Simulation summary

compound  space group  case  theory  remark  result  observed
hexagonal Co<sub>3</sub>SiU<sub>2</sub>  P6<sub>3</sub>/mmc, #194  (0001) in-plane biaxial strain of +3.6%, no out-of-plane cell relaxation  DFT (LDA)  -  N(E) within ~0.4 eV of E<sub>F</sub> 1.783 states/eV per atom; spin polarisation of the electronic states near the Fermi level 7.13 %; largest local spin magnetic moment μ<sub>spin</sub> 0.297 μB  -
tetragonal NbRu  P4/nmm, #129  -  SCAN  -  atomic volume 16 A^3/atom  NbRu (P4/mmm): volume 15.21 Å³/atom (diffraction)
SrBi2TiO6  R3  -  DFT-HSE06  -  computed band gap E<sub>g</sub> 4.1 eV  -
Ca2MgRu2  Immm  -  PET-OMat-S (machine-learned potential)  -  softest optical mode frequency at q = 0 (negative if unstable) 104.2 1/cm  -
hexagonal Au<sub>5</sub>La  P6/mmm, #191  lattice fixed to that of PuAu<sub>5</sub>  DFT-PBEsol  -  average distance from each atom to its closest neighbor 2.835 angstrom; avg. NN distance at the La site (18 neighbors) 3.449 angstrom  -
In5Te6  C2/m  -3% biaxial strain in the (010) plane  DFT (LDA)  -  N(E) within ~0.4 eV of E<sub>F</sub> 0.304 states/eV per atom  -
rhombohedral AsBePRb<sub>4</sub>  R3m, #160  -  DFT-r2SCAN  -  hole eff. mass (directional harmonic avg.) 1.941 mₑ  -
trigonal lead borophosphate (PbBPO<sub>5</sub>)  P3<sub>1</sub>21, #152  (10-10) plane strained biaxially by +2.4%  B3PW91  -  strong-absorption edge at α = 10 × 10⁴ cm⁻¹ 6.594 eV; reflectivity at 589 nm 7.970 %; refractive index at a wavelength of 589 nm 1.787; k at 589 nm 0.000; refractive index at a wavelength of 193 nm 2.299; k at 193 nm 0.079  -
tetragonal HfInPt<sub>9</sub>Ti  I4/mmm, #139  -  DFT-PBEsol  -  atomic volume 15 A^3/atom  -
rhombohedral CoMo  R-3m, #166  -  PET-OMat-S (machine-learned potential)  not the ground state  atomic volume 13 A^3/atom  -
orthorhombic CFeY<sub>2</sub>  Immm, #71  (001)-layered antiferromagnetic order  GAM  -  net magnetic moment μ 0.0 μB per atom  -
monoclinic Ge<sub>4</sub>Lu<sub>3</sub>Sc  Cm, #8  (010) plane strained biaxially by +1%  DFT-r2SCAN  -  N(E) within ~0.2 eV of E<sub>F</sub> 0.411 states/eV per atom; elastic strain energy 2.501 meV/atom; mean in-plane normal stress in the tension-positive convention 1.942 GPa  -
trigonal Se<sub>6</sub>Sn<sub>2</sub>Zr  P-31c, #163  lattice fixed to that of ZrSn<sub>2</sub>S<sub>6</sub>  HSEsol  -  computed band gap E<sub>g</sub> 0.6 eV  -
hexagonal BrHOSr  P6<sub>3</sub>mc, #186  -  HSE12  -  computed band gap E<sub>g</sub> 6.2 eV  -
C2H6Cd  P21/c  at 6 GPa  r2SCAN+D3(BJ)  -  atomic volume 8 A^3/atom  C2H6Cd (P21/c) at ambient pressure: volume 11.16 Å³/atom (150 K, diffraction)
monoclinic Be<sub>3</sub>Hg<sub>2</sub>Se<sub>3</sub>Te<sub>2</sub>  Cm, #8  +2% axial strain along [010] at fixed cross-section  DFT-r2SCAN  -  hole eff. mass (directional harmonic avg.) 0.419 mₑ; elastic strain energy 2.675 meV/atom; uniaxial stress (+ tensile, − compressive) 1.811 GPa  -
tetragonal Ag<sub>2</sub>CuF<sub>8</sub>Sr  I-4, #82  -  MS1  -  computed band gap E<sub>g</sub> 0.0 eV  -
rhombohedral Mg<sub>2</sub>O<sub>6</sub>SbSc  R3, #146  -  DFT-r2SCAN  doubtful  hole eff. mass (directional harmonic avg.) 2.652 mₑ  -
hexagonal In<sub>3</sub>Pd<sub>2</sub>PtTi<sub>3</sub>  P-62m, #189  -  r2SCAN+rVV10  -  computed band gap E<sub>g</sub> 0.0 eV  -
trigonal CdMgS<sub>2</sub>  P3m1, #156  -  DFT-PBEsol  -  softest optical mode frequency at q = 0 (negative if unstable) 59.64 1/cm  -
cubic potassium metaniobate (KNbO<sub>3</sub>)  Pm-3m, #221  uniaxial strain ∥ [001]: +2%  rSCAN  -  strong-absorption edge at α = 10 × 10⁴ cm⁻¹ 2.778 eV; reflectivity at 589 nm 20.40 %; refractive index at a wavelength of 589 nm 2.648; k at 589 nm 0.000; refractive index at a wavelength of 193 nm 1.505; k at 193 nm 0.501  unstrained KNbO3 (Amm2): refractive index 2.33 (at 633 nm)
half-Heusler YNiBi  F-43m  +1% biaxial strain in the (001) plane  PET-OMat-S+D3(BJ) (machine-learned potential)  -  elastic strain energy 2.728 meV/atom; mean in-plane normal stress in the tension-positive convention 1.933 GPa  -
tetragonal Ge<sub>9</sub>Sn  I-4, #82  (001) plane strained biaxially by +0.8%  GFN1-xTB (tight binding)  -  N(E) within ~0.2 eV of E<sub>F</sub> 0.017 states/eV per atom; elastic strain energy 0.997 meV/atom; mean in-plane normal stress in the tension-positive convention 0.799 GPa  -
Na2PbF2I4  I4/mmm  -  DFT-HSE06  -  computed band gap E<sub>g</sub> 1.1 eV  -